At the PET-OMat-S (machine-learned potential) level, Si2N2O (space group Cmc21) (-2% biaxial strain in the (010) plane) (remark: without LO-TO splitting) shows a highest zone-center phonon of 1077 cm-1.
At the GFN1-xTB (tight binding) level, hexagonal-diamond Ge (space group P63/mmc) (remark: without LO-TO splitting) shows a highest zone-center phonon of 232 cm-1. In experiments on it, the highest zone-centre phonon is 299 cm⁻¹ (4-layer polytype, powder, Raman).
At the r²SCAN level, TiMoC2 (space group P-6m2) (remark: without LO-TO splitting) shows a highest zone-center phonon of 698 cm-1.
At the PBEsol level, MgZn3S3Te (space group P3m1) (+3% uniaxial strain along [11-20]) (remark: without LO-TO splitting) shows a highest zone-center phonon of 358 cm-1.
At the LDA level, GaB2N2P (space group Cm) (remark: without LO-TO splitting) shows a highest zone-center phonon of 1224 cm-1.
According to PBEsol, ZnCdSSe (space group P3m1) (-2.4% axial strain along [0001] at fixed cross-section) (remark: without LO-TO splitting) has a highest zone-center phonon of 292 cm-1.
At the LDA level, BaHF (space group F-43m) (remark: without LO-TO splitting) shows a highest zone-center phonon of 781 cm-1.
According to PBE, TiGe (space group F-43m) (on the lattice of SnGe) (remark: without LO-TO splitting) has a highest zone-center phonon of 184 cm-1.
At the PET-OMat-S (machine-learned potential) level, NbZr2C (space group P6_3/mmc) (remark: without LO-TO splitting) shows a highest zone-center phonon of 542 cm-1.
At the r²SCAN level, chalcopyrite GaCuSe2 (under an applied pressure of 2 GPa) (remark: without LO-TO splitting) shows a highest zone-center phonon of 255 cm-1. As measured, GaCuSe2 (I-42d) at ambient pressure has a highest zone-centre phonon of 257 cm⁻¹ (polarised infrared reflectivity).
At the PBEsol+D3(BJ) level, In2PSb (space group P-4m2) (remark: without LO-TO splitting) shows a highest zone-center phonon of 294 cm-1.
According to AM05, antifluorite Li2S (+2% biaxial strain in (001), no Poisson relaxation) (remark: without LO-TO splitting) has a highest zone-center phonon of 370 cm-1. Experiment gives unstrained Li2S (Fm-3m) a highest zone-centre phonon of 373 cm⁻¹ (powder, Raman spectroscopy).
According to PBEsol, AlBiLa2O6 (space group P4/mmm) (remark: without LO-TO splitting) has a highest zone-center phonon of 784 cm-1.
According to PBE, γ′-Co3Ti (remark: without LO-TO splitting) has a highest zone-center phonon of 280 cm-1.
According to GFN1-xTB (tight binding), GeSi2 (space group Imma) (remark: without LO-TO splitting) has a highest zone-center phonon of 441 cm-1.
At the PET-OMat-S (machine-learned potential) level, Pd2PSb2I (space group P2_1) (remark: without LO-TO splitting) shows a highest zone-center phonon of 264 cm-1.
At the PBEsol level, GaInPAs (space group R3m) (remark: without LO-TO splitting) shows a highest zone-center phonon of 315 cm-1.
According to MACE-MPA-0+D3(BJ) (machine-learned potential), Zn4MgS5 (space group R3m) (remark: without LO-TO splitting) has a highest zone-center phonon of 384 cm-1.
According to MACE-MPA-0 (machine-learned potential), MoTiCN (space group R3m) (remark: without LO-TO splitting) has a highest zone-center phonon of 543 cm-1.
According to PBE, rock-salt SrTe (space group Fm-3m) (remark: without LO-TO splitting) has a highest zone-center phonon of 111 cm-1.
According to SevenNet-0 (machine-learned potential), AuLiF6 (space group R-3) (under biaxial strain of +0.8% in the (0001) plane) (remark: without LO-TO splitting) has a highest zone-center phonon of 572 cm-1.
According to PBEsol, LiPTeO6 (space group Imma) (remark: without LO-TO splitting) has a highest zone-center phonon of 1003 cm-1.
At the MACE-MPA-0 (machine-learned potential) level, NbErO2 (space group R-3m) (remark: without LO-TO splitting) shows a highest zone-center phonon of 369 cm-1.
According to PBEsol, zinc-blende CdS (space group F-43m) (remark: without LO-TO splitting) has a highest zone-center phonon of 235 cm-1. When CdS (F-43m) is measured, the highest zone-centre phonon is 246 cm⁻¹ (film, 4.1 nm, 100 K, in situ resonant Raman).
At the MACE-MPA-0 (machine-learned potential) level, SnPdAg2 (space group F-43m) (remark: without LO-TO splitting) shows a highest zone-center phonon of 134 cm-1.
At the PET-MAD-S 1.6 (machine-learned potential) level, BaSrH4 (space group P4/mmm) (remark: without LO-TO splitting) shows a highest zone-center phonon of 1019 cm-1.
At the PET-MAD-S 1.6 (machine-learned potential) level, ZnPb3Te4 (space group R-3m) (remark: without LO-TO splitting) shows a highest zone-center phonon of 123 cm-1.
At the SevenNet-l3i5 (machine-learned potential) level, Pb2HfZrO6 (space group P4/mmm) (remark: without LO-TO splitting) shows a highest zone-center phonon of 721 cm-1.
At the PBE+D3(BJ) level, Cd2AsI (space group P3m1) (under +4.5% shear between [0001] and [1-100]) (remark: without LO-TO splitting) shows a highest zone-center phonon of 207 cm-1.
According to PBE, MgSe (space group P6_3mc) (at the lattice parameters of MgS) (remark: without LO-TO splitting) has a highest zone-center phonon of 378 cm-1.
According to SevenNet-l3i5+D3(BJ) (machine-learned potential), ferroelectric LiTaO3 (space group R3c) (-1.2% biaxial strain in the (0001) plane) (remark: without LO-TO splitting) has a highest zone-center phonon of 911 cm-1.
At the PET-OMat-S+D3(BJ) (machine-learned potential) level, GaBNAs (space group P-6m2) (remark: without LO-TO splitting) shows a highest zone-center phonon of 900 cm-1.